Mg2GeO4 (Imma) by DFT-PBEsol (remark: without LO-TO splitting) → maximum zone-center phonon frequency (no LO-TO splitting) 688 cm-1; vs measured: Mg2GeO4 (Fd-3m): highest zone-centre phonon = 777 cm⁻¹ (powder, Raman)
In3AlN3As (Pm) by PET-MAD-S 1.6 (machine-learned potential) → formation energy per atom -0.23 eV/atom
BaMgAg2In (I-4m2) by SCAN → density of electronic states g(E) within roughly 0.2 eV on either side of the Fermi level 0.564 states/eV per atom
Mg3HgTe4 (P-43m), at 4 GPa by PBEsol+D3 → V/N 30.7 Å³ per atom
KNaCu2Br4 (I222) by DFT-PBEsol → orientationally averaged effective hole mass (harmonic average) 1.092 m₀, G_Hill 4.21 GPa, E_VRH 11.27 GPa, Poisson's ratio (Voigt–Reuss–Hill average) 0.338, polycrystalline P-wave velocity 2.152 km s⁻¹
SnMoS2Se2 (P3m1) by r2SCAN+rVV10 → computed energy gap 0.00 eV
LaScIn4 (P6/mmm) by HSE12+SOC → computed energy gap 0.00 eV
AlPSe4 (I-4), on the lattice of AlPS4 by TASK → computed smallest direct gap 2.469 eV
Ca3Al4Cd2 (P-62m) by WC (remark: doubtful) → density of electronic states g(E) within roughly 0.2 eV on either side of the Fermi level 0.447 states/eV per atom
KSrSb (P4/nmm) by DFT-PBEsol → extinction coefficient k at 193 nm 1.126
GaAl3AsP2Sb (Cm) by DFT (LDA) → formation energy per atom -0.38 eV/atom
HfNbZnIn (P4mm) by PET-OMAD-S (machine-learned potential) → incompressibility 122 GPa
LuSbO4 (P21/c) by mTASK → computed smallest direct gap 3.720 eV
TiP2O6F2 (P-3m1), -0.75% biaxial strain in the (0001) plane by optB88-vdW (remark: doubtful: it relaxed to a cell whose proportions differ from the given one's by over 8%) → V/N 12.2 Å³ per atom
ScHfN (P-6m2) by DFT (r2SCAN) → V/N 15.4 Å³ per atom
Sc7InN8 (Cmmm) by DFT-PBEsol → formation energy per atom -1.77 eV/atom
BaZnOS (P63mc) by PET-MAD-S 1.6 (machine-learned potential) → V/N 21.4 Å³ per atom; vs measured: BaZnOS (Cmcm): volume = 19.47 Å³/atom (240 K, diffraction)
NaK3S2 (P-4m2) by MACE-MPA-0 (machine-learned potential) → formation energy per atom -1.03 eV/atom
Tl6Si5 (R-3c) by hybrid DFT (HSE06) → formation energy per atom 0.54 eV/atom
Pb4CdTe2Se3 (Cm) by B1WC → computed energy gap 1.13 eV
LaZnSi (P63/mmc) by hybrid DFT (HSE06) → computed energy gap 0.00 eV
NbV2Mo (C2) by hybrid DFT (HSE06) → computed energy gap 0.00 eV
Ga2PSb (Pmc21) by DFT-PBEsol → V/N 24.0 Å³ per atom
NdFeSi3 (I4mm) by PBEsol+SOC → density of electronic states g(E) within roughly 0.2 eV on either side of the Fermi level 1.422 states/eV per atom, maximum site-projected spin moment 2.848 Bohr magnetons, maximum absolute local orbital moment 1.970 Bohr magnetons